Simulation summary

crystal	space group	case	theory	remark	result	experiment
tetragonal Pa2Mo	I4/mcm	(110) facet	r²SCAN+rVV10	-	surface energy σ 1.93 J m-2	-
tetragonal HoRhIrSi2	P4/nmm	-	DFT-PBEsol	-	mean atomic volume 15.9 A^3/atom	-
CdI	P-3m1	-	r²SCAN+D4	-	mean atomic volume 37.9 A^3/atom	-
hexagonal La2In	P63/mmc	-	DFT-r2SCAN	-	D_calc 6.57 g/cm^3; atomization energy per atom 3.90 eV per atom	-
monoclinic Gd3Ni2	C2/m	-	DFT-r2SCAN	-	mean atomic volume 23.1 A^3/atom	volume 23.18 Å³/atom (293 K, diffraction)
hexagonal LiBaSb	P63/mmc	-	DFT-HSE06	-	theoretical bandgap 1.26 eV	-
orthorhombic Zr3Be4	Immm	-	DFT-r2SCAN	the magnetic order is undecided	largest atom-resolved magnetic moment 0.23 μ_B; saturation magnetization 0.14 T; absolute spin polarisation at the Fermi level 3 %; energy by which FM order is favored over the best competing order 4 meV per magnetic atom	-
rhombohedral Na5(N3)Cl4	R-3m	-	DFT-r2SCAN	-	ε_elec from r2SCAN 2.36	-
GdSAt	Pmmn	-	r²SCAN+rVV10	-	total magnetic moment per atom 0.00 μB per atom	-
tetragonal CsSrAl5Sn	P4/nmm	(001) facet	r²SCAN+rVV10	-	work function φ 1.75 eV	-
HfO2: polar orthorhombic HfO2 with 1 N and 3 H added, and 1 O removed, in charge state −1, structure ccfd73	-	-	PBEsol	-	energy change from the start -1.00 eV	-
Hf2Pd	I4/mmm	-	DFT-PBE	-	formation enthalpy -0.51 eV per atom	-
monoclinic Bi(IO3)2Cl	C2	-	vdW-DF3-opt2	-	total magnetic moment per atom 0.00 μB per atom	-
orthorhombic Li3AgO2	Iba2	-	DFT-r2SCAN	-	total magnetic moment per atom 0.00 μB per atom	-
trigonal Cu2TiF6	P-31m	-	r²SCAN+rVV10	-	highest hole effective mass in any crystal direction 15.33 m_e; energy separation between the highest and second-highest valence bands at the VBM k-point 0.02 eV; smallest vertical gap to the next band up among states near the conduction band edge 0.00 eV; smallest energy separation to the next band among states near the valence band maximum 0.00 eV	-
rhombohedral Rb2Sn2O3	R-3m	-	DFT-r2SCAN	-	D_calc 4.65 g/cm^3; energy relative to the most stable decomposition products -62 meV atom⁻¹; atomization energy per atom 3.93 eV per atom	-
SiO2: α-quartz with 1 Ge and 3 O added, and 1 Si removed, structure f059d4	-	-	DFT-r2SCAN	-	energy change from the start -2.77 eV	-
cubic FeSi2	Fm-3m	-	DFT-PBE	-	D_calc 4.76 g/cm^3; energy relative to the most stable decomposition products 187 meV atom⁻¹; atomization energy per atom 4.93 eV per atom; electronic density of states at the Fermi level N(EF) 0.88 per eV per atom	FeSi2 (Cmce): density 4.94 g/cm³ (298 K, X-ray density)
orthorhombic YOs2B2	Fddd	-	DFT-r2SCAN	-	mean atomic volume 14.6 A^3/atom	-
trigonal Na2Zn3PdCl12	P-31m	(0001) facet	r²SCAN+rVV10	-	ionisation potential from a semi-local functional 8.20 eV; CBM depth below vacuum (semi-local functional) 6.26 eV	-
tetragonal SrLaBiTe	P4/mmm	-	r²SCAN+rVV10	-	total magnetic moment per atom 0.00 μB per atom	-
PbAs2O6	P-31m	-	DD-r²SCANH with spin-orbit coupling	-	theoretical bandgap 4.65 eV	-
monoclinic SnCl4	P21/c	(10-2) facet	r²SCAN+rVV10	-	surface energy σ 0.24 J m-2	-
hexagonal BaSn3O4	P-62c	-	DFT-r2SCAN	-	theoretical bandgap 2.18 eV	-